DFT results

| Crystal | Space group | Case | lab value | Method | Remark | Result |
|---|---|---|---|---|---|---|
| As1 Cl1 La1 Tl1 | R3m | - | - | DFT-PBEsol | - | V/N 32.0 Å³/atom |
| WSiO4 | I-4m2 | - | - | DFT-PBEsol | - | bulk elastic modulus 226 GPa |
| Mo3 Si5 Ti3 | Cm | - | - | PET-OMAD-S (machine-learned potential) | - | E_form -0.38 eV/atom |
| Ni2GaBi | Pmn21 | - | - | DFT-PBE | - | DOS near E_F (about ±0.2 eV) 0.612 states/eV per atom |
| Ge2SSe3 | C2 | +1.6% uniaxial strain along [001], other dimensions held | - | DFT-PBE | - | elastic strain energy 0.708 meV atom⁻¹; σ (uniaxial, tension positive) 0.487 GPa |
| rock-salt scandium nitride | - | +4.5% biaxial strain in the (001) plane | ScN (Fm-3m): highest zone-centre phonon = 340.7 cm⁻¹ (film, spectroscopic ellipsometry) | DFT (LDA) | without LO-TO splitting | highest-frequency Γ mode without LO–TO splitting 397 cm⁻¹ |
| RuMoN2 | R-3m | - | - | PET-OMat-S (machine-learned potential) | without LO-TO splitting | highest-frequency Γ mode without LO–TO splitting 487 cm⁻¹ |
| N3 Nb1 Ta1 V1 | P3m1 | +3% uniaxial strain along [0001], other dimensions held | - | PET-OMat-S (machine-learned potential) | - | elastic strain energy 19.57 meV atom⁻¹; σ (uniaxial, tension positive) 19.69 GPa |
| K2 O6 Sb1 Ta1 | Fm-3m | - | - | DFT-PBEsol | - | E_form -2.22 eV/atom |
| rock-salt lanthanum nitride | Fm-3m | - | - | DFT-r2SCAN | - | calculated energy gap 0.23 eV |
| Ni1 Si4 Zr1 | P2/c | - | - | PW91 | doubtful: it includes the strain energy of another functional's geometry | E_form -0.26 eV/atom |
| Se1 Te2 Zn3 | P3m1 | - | - | DFT-PBE | - | calculated E_g^dir 0.773 eV |
| SiS2 (silicon disulfide) | P2_1/c | +1.5% biaxial strain in the (100) plane, other dimensions held | unstrained SiS2 (bulk chain structure of edge-sharing tetrahedra, Ibam): highest zone-centre phonon = 630 cm⁻¹ (Raman) | PET-OMAD-S+D3(BJ) (machine-learned potential) | without LO-TO splitting | highest-frequency Γ mode without LO–TO splitting 592 cm⁻¹ |
| stannite-type copper zinc silicon sulfide | - | - | Cu2ZnSiS4 (β): optical gap = 3.2 eV (powder, approximate, absorption edge of α/β mixture, diffuse reflectance) | PBEsol0 | - | calculated energy gap 3.35 eV |
| Ca2 Ga1 Si1 | Amm2 | - | - | DFT-PBEsol | - | DOS near E_F (about ±0.2 eV) 0.330 states/eV per atom; mean Fermi speed 4.110 10⁵ m/s |
| ordered GeS0.5Te0.5 | Cm | +2% biaxial strain in the (001) plane, other dimensions held | - | PBE0 | - | calculated E_g^dir 1.722 eV |
| As1 Cd1 O6 V1 | P-1 | - | - | DFT-PBEsol | - | V/N 11.6 Å³/atom |
| w-indium nitride | - | +0.75% uniaxial strain along [1-100] | - | GFN1-xTB (tight binding) | - | lowest zone-center optical phonon frequency (negative if imaginary) 67.70 cm⁻¹ |
| Co1 Fe1 Ni1 Pb1 | F-43m | - | - | EAM (force field) | without LO-TO splitting | highest-frequency Γ mode without LO–TO splitting 179 cm⁻¹ |
| S1 Se3 Ta1 W1 | P3m1 | - | - | rev-vdW-DF2 | - | DOS near E_F (about ±0.2 eV) 0.434 states/eV per atom |
| MgScGaO4 | R3m | +1% uniaxial strain along [0001], other dimensions held | - | MACE-MPA-0+D3(BJ) (machine-learned potential) | - | elastic strain energy 0.839 meV atom⁻¹; σ (uniaxial, tension positive) 2.342 GPa |
| Ag | Fm-3m | - | bulk modulus = 103 GPa (fcc, isothermal) | DFT-PBEsol | - | bulk elastic modulus 120 GPa |
| ordered W0.25Mo0.75Te2 | Imm2 | - | - | DFT-r2SCAN | doubtful | average electron effective mass 0.51 m0 |
| SiGe7 | Cm | at 2 GPa | - | PBE+rVV10L | - | DOS near E_F (about ±0.2 eV) 0.025 states/eV per atom |